DFT results

[MACE-MPA-0 (machine-learned potential)] MnTe (P6₃/mmc), +1.2% (0001) biaxial strain: average volume per atom = 24.1 Å³ per atom; vs experimental value: unstrained MnTe (Fm-3m): volume = 26.73 Å³/atom (diffraction)
[GGA-PBE] CrMnO₄ (Cmmm): average volume per atom = 9.5 Å³ per atom; vs experimental value: CrMnO4 (Cmcm): volume = 12.84 Å³/atom (298 K, diffraction)